{"compound": "In2Al3As5", "space_group": "I-4m2", "system": "at 1 GPa", "method": "PET-MAD-S 1.6 (machine-learned potential)", "remark": "without LO-TO splitting", "top zone-centre optical mode [1/cm]": 385}
{"compound": "Ra3Sr3S2O4", "space_group": "P-1", "method": "SCAN+rVV10", "remark": "doubtful", "directionally averaged hole effective mass (harmonic mean) [m0]": 1.017}
{"compound": "InGa3AlSb5", "space_group": "R3m", "system": "(0001)-plane biaxial strain: +2%, cell clamped out of plane", "method": "DFT-r2SCAN", "nearest-neighbor distance averaged over all atoms [angstrom]": 2.697, "minimum distance from Al to its nearest neighbors [angstrom]": 2.694, "largest Al–ligand distance in the first coordination shell [angstrom]": 2.728}
{"compound": "Sr2ThLi2Te5", "space_group": "C2/m", "method": "DFT-r2SCAN", "heat of formation [eV/atom]": -1.59}
{"compound": "Rb4TlBr5", "space_group": "I4", "method": "MACE-MPA-0 (machine-learned potential)", "heat of formation [eV/atom]": -1.72}
{"compound": "SnTiO3", "space_group": "P21/m", "method": "PET-OMAD-S (machine-learned potential)", "remark": "without LO-TO splitting", "top zone-centre optical mode [1/cm]": 757, "measured": "SnTiO3 (R-3): highest zone-centre phonon 706 cm⁻¹ (powder, 300 K, Raman)"}
{"compound": "MnFe5", "space_group": "F-43m", "system": "at p = 5 GPa", "method": "PBEsol+DMFT", "maximum PM-phase persistent d-shell moment [Bohr magnetons]": 3.367, "highest instantaneous on-site magnetic moment of the d electrons [Bohr magnetons]": 3.583}
{"compound": "C2HgN2", "space_group": "I-42d", "system": "at p = 1.5 GPa", "method": "PET-OMAD-S+D3(BJ) (machine-learned potential)", "cell volume per atom [Å³/atom]": 17.6, "measured": "C2HgN2 (I-42d) at ambient pressure: volume 20.64 Å³/atom (diffraction)"}
{"compound": "KHCl2", "space_group": "C2/c", "method": "rMGGAC", "remark": "doubtful", "directionally averaged hole effective mass (harmonic mean) [m0]": 2.237}
{"compound": "MgZnO2", "space_group": "P3m1", "system": "4 + 4 superlattice", "method": "DFT-r2SCAN", "cell volume per atom [Å³/atom]": 11.8}
{"compound": "NaBTiO4", "space_group": "I-4", "method": "PET-OMat-S (machine-learned potential)", "minimum optical phonon frequency ω_min at the Γ point (imaginary modes negative) [1/cm]": 124.4, "orientation-averaged phonon thermal conductivity at 300 K [W/m·K]": 3.165, "300 K lattice thermal conductivity (LTC) transverse to the c axis [W/m·K]": 3.535, "c-axis component of the lattice thermal conductivity tensor at 300 K [W/m·K]": 2.423, "direction-averaged lattice contribution to the thermal conductivity at 300 K with every element isotopically pure [W/m·K]": 3.167}
{"compound": "CaScCu2Al2", "space_group": "P-3m1", "method": "HSE12", "calculated energy gap [eV]": 0.00}
{"compound": "ScGaO3", "space_group": "R32", "method": "DFT-r2SCAN", "remark": "doubtful", "directionally averaged hole effective mass (harmonic mean) [m0]": 1.420}
{"compound": "montroydite (HgO)", "system": "(001) biaxial strain, ε = +1%", "method": "HSE06+D3", "cell volume per atom [Å³/atom]": 17.4, "measured": "unstrained HgO (Pnma): volume 16.07 Å³/atom (diffraction)"}
{"compound": "Sr3Ga2SnGe", "space_group": "Imm2", "method": "DFT-PBEsol", "cell volume per atom [Å³/atom]": 28.3}
{"compound": "MgHg2TeSSe", "space_group": "P21", "method": "DFT-r2SCAN", "directionally averaged hole effective mass (harmonic mean) [m0]": 0.219, "G_VRH [GPa]": 14.71, "polycrystalline Young's modulus (Hill) [GPa]": 40.02, "Hill-averaged Poisson ratio": 0.360, "longitudinal wave speed cL in a polycrystal [km/s]": 3.263}
{"compound": "L12 HfPt3", "space_group": "Pm-3m", "method": "WC+SOC", "D(E) averaged from about 0.2 eV below to about 0.2 eV above EF [states/eV per atom]": 0.070}
{"compound": "Cs2TiI2Br4", "space_group": "I4/mmm", "method": "DFT-r2SCAN", "low-frequency dielectric constant": 7.8}
{"compound": "Sr5BaO6", "space_group": "C2/m", "method": "DFT-PBEsol", "calculated energy gap [eV]": 2.85}
{"compound": "ZnAlSbTe", "space_group": "R3m", "system": "under uniaxial strain of -2% in the [1-100] direction", "method": "DFT-PBEsol", "remark": "doubtful", "low-frequency dielectric constant": 12.5}
{"compound": "TiPd2Sn", "space_group": "I4/mmm", "method": "DFT-PBEsol", "Debye temperature derived from elastic moduli [K]": 220.8, "measured": "Debye temperature 237 K (polycrystal, calorimetric, low-temperature specific heat)"}
{"compound": "YScAsTe", "space_group": "R3m", "method": "OFR2", "D(E) averaged from about 0.2 eV below to about 0.2 eV above EF [states/eV per atom]": 0.537, "mean Fermi velocity ⟨vF⟩ [10⁵ m/s]": 3.527}
{"compound": "Ni3In2Se2 shandite", "system": "at p = 8 GPa", "method": "GAM", "D(E) averaged from about 0.2 eV below to about 0.2 eV above EF [states/eV per atom]": 0.488}
{"compound": "YAlSn", "space_group": "P-6m2", "method": "DFT-HSE06", "minimum optical phonon frequency ω_min at the Γ point (imaginary modes negative) [1/cm]": -45.14}